| Formula | Symmetry | Case | Method | Remark | Result | expt. |
|---|---|---|---|---|---|---|
| rock-salt NaBr | Fm-3m | +1.12% shear strain between [110] and [001] | DFT-r2SCAN | - | lowest optical phonon at the zone centre (negative if imaginary) 138.7 cm⁻¹ | - |
| CdZn2HgSeTe3 | Cm | - | PET-OMAD-S (machine-learned potential) | - | transverse speed of sound in a polycrystal 1.645 km/s; elastic Debye temperature 177.8 K | - |
| LaLuSe2F2 | Amm2 | - | DD-RSH-CAM | - | calculated band gap 4.16 eV | - |
| Ge3Si | P-4m2 | - | PET-OMat-S (machine-learned potential) | - | mean lattice thermal conductivity at 300 K 47.08 W/(m K); lattice thermal conductivity across the c axis at 300 K 49.01 W/(m K); lattice thermal conductivity along the c axis at 300 K 43.22 W/(m K); mean lattice thermal conductivity at 300 K with a single isotope of each element 53.19 W/(m K) | - |
| Pb2GeSn | P3m1 | - | PET-OMat-S (machine-learned potential) | - | lowest optical phonon at the zone centre (negative if imaginary) 15.00 cm⁻¹ | - |
| SrMgZn | P4/nmm | - | DFT-r2SCAN | - | volume 28.1 Å³/atom | - |
| Hf2Cu | P4/mmm | - | DFT-r2SCAN | - | volume 18.5 Å³/atom | Hf2Cu (I4/mmm): volume = 18.64 Å³/atom (diffraction) |
| P2S3 | Pnma | - | r2SCAN+D3(BJ) | doubtful | mean electronic relative permittivity 10.31; long-wavelength refractive index (mean over directions) 3.210 | - |
| Nb4Mo3Ir | Pmmm | - | DFT-r2SCAN | - | volume 16.5 Å³/atom | - |
| InAlBi2 | Pmmn | - | HISS | - | density of states within about 0.2 eV of the Fermi level 0.340 states/eV per atom | - |
| SrCa3Se8 | P2 | - | AM05 | doubtful: the gap is so narrow that the bands may be inverted | hole mass (harmonic mean over directions) 0.551 m_e | - |
| Mg4Sb5As3 | P1 | - | DFT-HSE06 | - | calculated band gap 1.35 eV | - |
| CsNbO3 | P4mm | with the lattice vectors of TlNbO3 | DFT-r2SCAN | - | calculated band gap 2.14 eV | - |
| CsRbLi2Hg2Te4 | Cmm2 | - | DFT-r2SCAN | - | lattice constant a 6.641 Å; lattice constant b 15.78 Å; lattice constant c 6.903 Å; density 5.252 g/cm³; mean distance to the nearest neighbour 2.949 Å | - |
| MoAs2 | C2/m | - | DFT-r2SCAN | without LO-TO splitting | highest zone-center phonon 302 cm-1 | - |
| Na2TlGaSe6 | Cm | - | DFT-HSE06 | - | volume 27.8 Å³/atom | - |
| FrLuS2 | P6_3/mmc | - | r2SCAN+D3(BJ) | - | static dielectric constant 11.7 | - |
| K2SnHfSe4 | P2/m | - | SOGGA | - | lowest optical phonon at the zone centre (negative if imaginary) 55.06 cm⁻¹ | - |
| ReAlB4 | P6/mmm | - | rev-vdW-DF2 | - | density of states within about 0.2 eV of the Fermi level 0.336 states/eV per atom | - |
| MoNi3 | Pm-3n | - | DFT-r2SCAN | - | formation energy 0.00 eV/atom | - |
| PbZrO3 | P2_1/m | - | DFT (LDA) | - | volume 13.3 Å³/atom | PbZrO3 (Pbam): volume = 14.27 Å³/atom (100 K, diffraction) |
| Co2IrSi3 | P4/mmm | - | DFT (LDA) | - | density of states within about 0.2 eV of the Fermi level 0.678 states/eV per atom | - |
| Au2PdSn | R3m | - | r2SCAN+D3(BJ)-ATM | - | volume 19.8 Å³/atom | - |
| Ta2Ag3Pd | Pm | - | DFT-PBEsol | - | density of states within about 0.4 eV of the Fermi level 0.558 states/eV per atom; shear modulus (Hill average) 62.37 GPa; Young's modulus (Hill average) 168.1 GPa; highest zone-centre vibration of the computed cell 196.6 cm⁻¹; energy of mixing from TaPd2 and TaAg2 in the Cmcm structure -13.47 meV/atom; Poisson's ratio (Hill average) 0.348 | - |